Measurements on NNbO (P21/c) find an optical gap of 2.1 eV (at an unstated temperature, on a film). When the (010) facet of beta-NNbO (10.0 Å slab) is calculated with HSE06@PBE, the calculated lowest direct band-gap energy E$_{dir}$ is 1.909 eV.
When a neutral W vacancy (next to 6 S) in WMoSe2S2 (space group P3m1) (36-atom cell) is calculated with rVV10, the calculated gap between the highest occupied and lowest unoccupied levels is 0.042 eV.
When HLaS (space group P4/nmm) is calculated with revPBE+D3(BJ) (remark: doubtful: the gap is so narrow that the bands may be crossed or inverted), the calculated lowest direct band-gap energy E$_{dir}$ is 0.045 eV.
When a 2D slab of Ga$_6$SeTe$_5$ is calculated with DFT-LDA (remark: doubtful), the ionisation energy is 5.51 eV.
When a lanthanum-on-strontium substitution in cubic strontium titanate (sublattice concentration 1/8) is calculated with DFT (PBEsol) (remark: doubtful: the cell's symmetry or starting geometry may have kept it from a lower structure), the ΔE$_{sub}$ is -1.13 eV.
When a neutral silicon vacancy (site 1 of 8) in GeSi$_2$ (space group P3m1) (calculated in a cell of 48 atoms) is calculated with DFT (PBEsol), the average outward movement of the atoms coordinating the defect site is -0.324 Å and the largest displacement magnitude among host-lattice atoms is 0.400 Å.
We ran DFT-LDA on a neutral aluminum vacancy (site 1 of 3) in Al$_3$Ga$_3$PSb$_5$ (space group P3m1) (calculated in a cell of 36 atoms) (remark: doubtful: the moment doesn't fit the electron count, so bands are partly filled on this k-mesh) and found that its calculated gap between the highest occupied and lowest unoccupied levels is 0.000 eV.
We ran HSE06 hybrid DFT on the lead tin telluride PbSn$_4$Te$_5$ (space group I4/mmm) and found that its calculated lowest direct band-gap energy E$_{dir}$ is 0.409 eV.
When the (100) facet of lanthanum copper oxysulfide (LaCuOS) (space group P4/nmm) (8.0 Å slab) is calculated with DFT (PBE), the ionisation energy is 3.98 eV.
When the (010) facet of CoGeNiSi (space group Pmc2$_1$) (5.8 Å slab) is calculated with DFT (PBEsol), the surface energy per unit area is 2.27 J m-2.
When a sulfur-on-nitrogen substitution in As$_2$In$_3$N (space group P3m1) (sublattice concentration 1/4) is calculated with DFT (PBEsol), the ΔE$_{sub}$ is -2.58 eV.
We ran MACE-MPA-0 (machine-learned potential) on ordered YSc$_{0.5}$In$_{0.5}$N$_2$ (space group Cm) and found that its K$_0$ is 155 GPa.
When BaSr2TiMoO8 (space group R3m) is calculated with DFT (PBE), the formation energy is -2.77 eV/atom.
We ran PBE+D3(BJ) on the (010) facet of Ge$_2$N$_2$O (space group Cmc2$_1$) (11.7 Å slab) (remark: doubtful: it includes the strain energy of another functional's geometry) and found that its surface energy per unit area is 1.62 J m-2.
When ordered InTe$_{0.5}$Se$_{0.5}$ (space group P4/mmm) is calculated with DFT-LDA, the Debye characteristic temperature from elastic data is 215.4 K.
We ran SevenNet-l3i5 (machine-learned potential) on Si4GeC3 (space group P1) (remark: doubtful: the cell and its end members may not have kept one structure) and found that its energy relative to the composition-weighted average of SiGe and SiC in their Cmc21 forms is -99.72 meV/atom.
When Sn2SSe3 (space group P21/m) is calculated with r2SCAN+D3(BJ), the unit-cell parameter a is 6.548 Å, the b is 3.788 Å, the lattice constant c is 12.34 Å, the density ρ is 5.495 g cm⁻³, the average nearest-neighbor distance is 2.648 Å and the cell angle beta (conventional cell) is 90.36 deg.
We ran DFT (PBE) on a neutral Se vacancy in a sheet of Sn2S3Se (36-atom cell, from the pure elements) (remark: doubtful: it includes the strain energy of another functional's geometry) and found that its defect formation enthalpy ΔH$_f$ is 1.26 eV.
When a 2D slab of α-platinum dioxide (space group P-3m1) (4L) is calculated with rev-vdW-DF2, the electron band mass is 0.92 mₑ.
When the (010) surface of BaAg2TiS4 (space group I222) (10.5 Å film) is calculated with rev-vdW-DF2, the electron affinity (EA) is 4.82 eV.
When N substituting for O (site 4 of 4) in SrPbTi2O6 (space group Pmm2) (16.7% N) is calculated with HSEsol, the calculated gap between the highest occupied and lowest unoccupied levels is 1.734 eV, the cell spin magnetic moment is 0.999 Bohr magnetons and the largest atomic spin magnetic moment is 0.559 Bohr magnetons.
We ran DFT (PBEsol) on a neutral Si-on-Pt antisite in orthorhombic PtSi (space group Pnma) (32-atom cell, Pt-rich) and found that its defect formation enthalpy ΔH$_f$ is 4.49 eV.
Experiment gives CuCl (F-43m) a band gap of 3.3 eV (at the zone centre). We ran HSE06 hybrid DFT on wurtzite copper(I) chloride (space group P6$_3$mc) and found that its calculated lowest direct band-gap energy E$_{dir}$ is 2.474 eV.
When a molybdenum-on-iron substitution in intermetallic AlFeCo$_2$ (space group P4/mmm) (12.5% Mo-doped) is calculated with DFT (PBEsol), the unit-cell parameter a is 3.984 Å, the lattice constant c is 2.867 Å, the mean dopant–neighbour distance over the 8 closest atoms is 2.474 Å and the ΔV/V (per-atom volumes) is 1.372 %.